DFT results

CrSBr [Pmmn], at 6 GPa; LDA; maximum local spin moment 2.628 Bohr magnetons; vs experiment: CrSBr (Pmmn): ordered moment = 3.09 μB (for Cr, at 1.8 K, by neutron diffraction, on a powder)
Au2F14Hf2Mn [#12]; r2SCAN; maximum local spin moment 4.600 Bohr magnetons
Eu3Ni2Si [Fd-3m]; PBE+U; maximum local spin moment 6.810 Bohr magnetons
Fe2O8WZr [#38]; r2SCAN (remark: not the ground state); maximum local spin moment 3.745 Bohr magnetons
Mn2SSe [#166], ε_biax = +4.5% in the (0001) plane; PBEsol; maximum local spin moment 3.982 Bohr magnetons; mean in-plane normal stress in the tension-positive convention 5.504 GPa
Cs3CuF5 [P4/mbm], +3% uniaxial strain along [110], other dimensions held; PBE; maximum local spin moment 0.665 Bohr magnetons; E_strain 1.323 meV per atom; uniaxial stress (tension positive) 0.865 GPa
HgFeF4 [I4/mcm]; r2SCAN; maximum local spin moment 3.780 Bohr magnetons
AlBi2FeO6 [#148], ε_biax = -2% in the (0001) plane; HSE06; maximum local spin moment 4.206 Bohr magnetons
FO3TeV [#11]; r2SCAN; maximum local spin moment 1.870 Bohr magnetons
Mn2SiSn [#187]; PBEsol; maximum local spin moment 1.919 Bohr magnetons
GdLuO3 [#156], keeping the LaGdO3 lattice; PBEsol; maximum local spin moment 6.781 Bohr magnetons
Co2La2O3Se2 [#139], AFM, alternating (101) planes; HSE06; maximum local spin moment 2.542 Bohr magnetons; vs experiment: Co2La2O3Se2 (I4/mmm): ordered moment = 3.29 μB (for Co, neutron powder diffraction)
Fe6Se5Te [#155]; PBEsol; maximum local spin moment 2.929 Bohr magnetons
LaO4SrV [#39]; r2SCAN; maximum local spin moment 1.800 Bohr magnetons
Cu2F7InV [#74]; PBE+U; maximum local spin moment 2.670 Bohr magnetons
cubic perovskite F3KMn [#221]; BLYP; maximum local spin moment 4.458 Bohr magnetons; vs experiment: ordered moment = 5 μB (perovskite, for Mn)